Simulation summary

Within MACE-MPA-0 (machine-learned potential), Mg$_2$ZnC$_3$N$_6$ [#12] is found to have a volume of 11.4 Å³/atom.
Within HSEsol, Te [#65] is found to have a calculated band gap of 0.00 eV. As measured, Te (P3221) has a band gap of 0.33 eV.
YAgSi [P-6m2] was studied in GGA-PBEsol, where its density of states within about 0.2 eV of the Fermi level equals 0.485 states/eV per atom, its mean Fermi velocity equals 5.383 10⁵ m/s, its shear modulus (Hill average) equals 53.98 GPa, its Young's modulus (Hill average) equals 135.8 GPa, its elastic constant C11 equals 210.2 GPa and its elastic constant C12 equals 70.17 GPa.
Within HSE06+D3, PdS2Cl6 [P-1] is found to have a calculated smallest direct gap of 3.087 eV.
Ti2PSe2 [C2/m] was studied in vdW-DF3-opt1, where its volume equals 18.6 Å³/atom.
the cesium magnesium copper selenide CsMgCuSe$_2$ [#67] was studied in r2SCAN meta-GGA, where its mean electron mass equals 0.40 m_e.
Within HSE06 hybrid DFT, CsO$_2$F$_2$ [#12] (in the unit cell of RbO$_2$F$_2$) is found to have a lowest optical phonon at the zone centre (negative if imaginary) of -100.8 cm⁻¹.
Within PBEsol+SOC, Hf$_3$S$_4$Se$_2$ [#156] is found to have a hole mass (harmonic mean over directions) of 0.270 m_e.